PET-OMAD-S (machine-learned potential) predicts that antiperovskite Ti₃InN has a longitudinal speed of sound in a polycrystal of 5.739 km/s, a transverse speed of sound in a polycrystal of 2.703 km/s and an elastic Debye temperature of 373.2 K.
AM05 predicts that body-centered cubic V has a volume of 13.0 Å³ per atom. In experiments on V (Im-3m), the volume is 13.85 Å³/atom (diffraction).
LDA gives ZrTaNb₄N₆ (P-6m2) an energy of formation of -1.57 eV per atom.
HSE06+D3 predicts that H (I4/mmm) (at 3 GPa) (remark: doubtful: two programs disagree under rVV10) has a volume of 6.9 Å³ per atom.